Crystal  Symmetry  System  Functional  Remark  Magnetic moment per atom [μB/atom]  experiment
SmCo2P2  I4/mmm  -0.8% uniaxial strain along [001]  GGA-PBEsol  -  1.35  -
IrCoPbO6  P-31m  -  AM05  -  0.04  -
Rb2LiNiF6  Fm-3m  spins alternating (001) planes  GGA-PBEsol  -  0.00  -
CrV2CN2  Fmmm  -  GGA-PBEsol  -  0.00  -
L12 Fe3Ga  -  under uniaxial strain of -1.5% in the [111] direction  HSE  -  1.95  -
hexagonal Pt3V  P63/mmc  opposite spins on successive (0001) layers  r2SCAN+rVV10  -  0.00  Pt3V (Pm-3m): saturation moment per atom 0.025 μB (4.2 K, high-field magnetization to 150 kOe)
tetragonal LuMn2Sn2  I4/mmm  (100) plane strained biaxially by -1.5%  r²SCAN  not the ground state  0.00  -
rhombohedral Al4AuGdGe2  R-3m  -  PBEsol+U  -  0.90  -
tetragonal CoNi2Zn  P4/mmm  -  WC  -  0.62  -
triclinic Ni2Pt3  P-1  moments aligned ferromagnetically  HSE12  -  0.66  -
L21 Fe2GaTi  -  (001) plane strained biaxially by +1.5%  AM05  -  0.23  -
AlB2-type chromium diboride  P6/mmm  under uniaxial strain of +0.5% in the [0001] direction  GGA-PBEsol  -  0.00  -
tetragonal CoFeZr2  P4/mmm  -  GGA-PBEsol  -  0.20  -
tetragonal CaO4Ru  I41/amd  ε_biax = -3% in the (001) plane, all other strains zero  HSE  -  0.00  -
Pb2VO4  I4/mmm  -  GGA-PBEsol  -  0.14  -
tetragonal CoNi3Pt4  I4/mmm  pressurized to 4.5 GPa  WC  -  0.65  -
tetragonal C2Cr2N3Ti3  I4mm  -  GGA-PBEsol  -  0.33  -
rhombohedral Co3Fe2  R-3m  -  r²SCAN  -  2.26  -
orthorhombic BaCo3O4  Cmmm  -  AM05  -  0.55  -
tetragonal gadolinium ditelluride  P4/nmm  under uniaxial strain of +2% in the [001] direction  N12-SX  -  2.34  -
Fe2Au3Ge  P63/mmc  on the lattice of Fe2Cu3Ge  GGA-PBEsol  -  0.82  -
tetragonal CrFe2Rh  I4/mmm  -  PBEsol+SOC  doubtful  0.60  -
orthorhombic Fe2Ni3Pd3  Pmmm  -  GGA-PBEsol  -  1.15  -
BaMn3O4  Cmmm  -  r²SCAN  doubtful  1.40  -